At the DFT-LDA level, Al<sub>2</sub>NP (space group P3m1, trigonal) (remark: doubtful) shows an elastic constant C44 of 50.67 GPa, a Poisson's ratio (Hill average) of 0.340, a Vickers hardness (empirical estimate) of 6.404 GPa, a longitudinal speed of sound in a polycrystal of 7.902 km/s, a transverse speed of sound in a polycrystal of 3.895 km/s and an elastic Debye temperature of 531.6 K. At the DFT (PBE) level, SnPbTe<sub>2</sub> (space group Pmm2, orthorhombic) shows a volume of 34.5 Å³ per atom. According to PBE+D3(BJ), Al<sub>2</sub>SeS (space group P-6m2, hexagonal) has a static dielectric constant of 8.3. According to DFT (PBEsol), hcp Hf (at a pressure of 4.5 GPa) has a density of states within about 0.2 eV of the Fermi level of 0.780 states/eV per atom, a mean Fermi velocity of 3.516 10⁵ m/s, a Drude plasma energy (mean over directions) of 4.361 eV, a Drude plasma energy (in the basal plane) of 4.249 eV, a Drude plasma energy (along c) of 4.578 eV and a resistivity times mean free path, ρλ (mean over directions) of 13.25 10⁻¹⁶ Ω m². At the DFT (PBEsol) level, Ga<sub>2</sub>CaSrH<sub>2</sub>F<sub>8</sub> (space group I4/mmm, tetragonal) (under biaxial strain of +1% in the (100) plane) shows a volume of 13.4 Å³ per atom. According to DFT-LDA, Ga<sub>2</sub>InScO<sub>6</sub> (space group R3, rhombohedral) has a calculated smallest direct gap of 3.074 eV. At the DFT-LDA level, GaAlAs2 (space group Cm) (+1.6% uniaxial strain along [100], other dimensions held) shows an electron effective mass of 0.05 electron masses. At the HSE06@PBE level, Tl<sub>2</sub>Se (space group P6<sub>3</sub>/mmc, hexagonal) (at a pressure of 0.5 GPa) (remark: doubtful: the step to a band edge, which was taken from another method's bands, may not hold here) shows a calculated band gap of 0.44 eV. According to HSE06 hybrid DFT, rutile SnO<sub>2</sub> (space group P4<sub>2</sub>/mnm, tetragonal) (+1.5% (110) biaxial strain, out-of-plane dimension fixed) has a calculated band gap of 2.06 eV. When unstrained SnO2 (P42/mnm) is measured, the band gap is 3.6 eV (300 K, optical). According to r2SCAN meta-GGA, sphalerite-type CdSe (under biaxial strain of +1.5% in the (111) plane) has a volume of 29.3 Å³ per atom. Measurements on unstrained CdSe (P63mc) find a volume of 28.05 Å³/atom (diffraction). At the rev-vdW-DF2 level, ReTaS<sub>2</sub>Se<sub>2</sub> (space group P-6m2, hexagonal) shows a volume of 19.9 Å³ per atom. According to DFT (PBE), NiRu (space group R-3m, rhombohedral) (under biaxial strain of -1% in the (0001) plane) has a volume of 12.3 Å³ per atom. At the DFT-LDA level, PtPd (space group R-3m, rhombohedral) shows a volume of 14.4 Å³ per atom. At the rVV10 level, Sn2PBr (space group Amm2) (at 1.5 GPa) shows a lattice constant a of 4.227 Å, a lattice constant b of 4.303 Å, a lattice constant c of 11.92 Å, a density of 5.334 g/cm³, a mean distance to the nearest neighbour of 2.777 Å and a mean distance from the P site to its first shell of neighbours of 2.523 Å. According to r2SCAN meta-GGA, AlSc<sub>2</sub>YN<sub>4</sub> (space group P2/m, monoclinic) has a calculated smallest direct gap of 0.669 eV. At the DFT (PBEsol) level, ScInN<sub>2</sub> (space group R3m, rhombohedral) (remark: doubtful) shows a hole mass (harmonic mean over directions) of 0.931 m_e. According to DFT (PBE), Al<sub>2</sub>GaInSb<sub>4</sub> (space group P-4m2, tetragonal) has a shear modulus (Hill average) of 26.17 GPa, a Young's modulus (Hill average) of 65.76 GPa, an elastic constant C11 of 84.83 GPa, an elastic constant C12 of 17.64 GPa and an elastic constant C13 of 32.64 GPa. According to PBE+D3(BJ), TiS2 (space group P63mc) has a density of states within about 0.2 eV of the Fermi level of 0.175 states/eV per atom. According to DFT (PBEsol), HfSi<sub>2</sub>O<sub>6</sub> (space group C222, orthorhombic) (at a pressure of 2 GPa) (remark: doubtful) has a hole mass (harmonic mean over directions) of 1.912 m_e. At the DFT (PBEsol) level, hexagonal GaP (remark: without LO-TO splitting) shows a highest zone-center phonon of 366 cm⁻¹. When GaP (F-43m) is measured, the highest zone-centre phonon is 364.2 cm⁻¹ (far-infrared ellipsometry). At the PBE+U level, Gd<sub>5</sub>Ge<sub>2</sub>Si (space group Cmcm, orthorhombic) shows a lattice constant a of 14.99 Å, a lattice constant b of 8.691 Å and a lattice constant c of 6.443 Å. At the rSCAN level, FeHfSe (space group F-43m, cubic) (+2.4% uniaxial deformation along [111], cell otherwise fixed) (remark: doubtful: it includes the strain energy of another functional's geometry) shows an energy relative to the unstrained cell of -0.772 meV/atom. At the r2SCAN meta-GGA level, MgSrS<sub>2</sub> (space group P4/mmm, tetragonal) shows a lattice constant a of 4.040 Å, a lattice constant c of 5.702 Å, a density of 3.141 g/cm³ and a mean distance to the nearest neighbour of 2.851 Å. At the DFT (PBEsol) level, Hf<sub>2</sub>GeSiO<sub>8</sub> (space group P3m1, trigonal) (with the lattice vectors of W<sub>2</sub>GeSiO<sub>8</sub>) shows a mean distance to the nearest neighbour of 1.728 Å and a mean distance from the Hf site to its 4 nearest neighbours of 1.880 Å. According to rev-vdW-DF2, ScGe<sub>2</sub>SbTe<sub>5</sub> (space group P3m1, trigonal) has a hole mass (harmonic mean over directions) of 0.150 m_e. According to PET-OMat-S (machine-learned potential), CoFe<sub>4</sub> (space group Fmmm, orthorhombic) (-1.5% strain applied along the [100] axis) has a volume of 11.4 Å³ per atom. According to PET-OMAD-S (machine-learned potential), SnGa4Se7 (space group Pc) (-0.5% uniaxial strain along [001]) has an energy relative to the unstrained cell of 0.096 meV/atom and a uniaxial stress, positive in tension of -0.233 GPa. At the DFT (PBE) level, A7 Sb (at a pressure of 4.5 GPa) (remark: doubtful) shows a density of states within about 0.2 eV of the Fermi level of 0.173 states/eV per atom. According to r2SCAN meta-GGA, ZrCo6Ge3Si3 (space group P-6m2) (-0.8% uniaxial strain along [1-100]) has a lattice constant a of 4.921 Å, a lattice constant c of 7.563 Å, a density of 7.784 g/cm³, a mean distance to the nearest neighbour of 2.373 Å, a shortest distance from Zr to its first shell of neighbours of 2.580 Å and a longest distance from Zr to its first shell of neighbours of 3.100 Å. According to DFT (PBEsol), Hf<sub>3</sub>Zr<sub>4</sub>N<sub>7</sub> (space group C2/m, monoclinic) has a formation energy of -1.98 eV per atom. At the GW (G₀W₀@PBEsol) level, GeC<sub>7</sub> (space group P-43m, cubic) shows a calculated band gap of 3.51 eV. According to HSE06@PBE, K<sub>4</sub>P<sub>3</sub>I<sub>3</sub> (space group Cm, monoclinic) (with the lattice vectors of K<sub>4</sub>P<sub>3</sub>Br<sub>3</sub>) has a calculated band gap of 2.37 eV.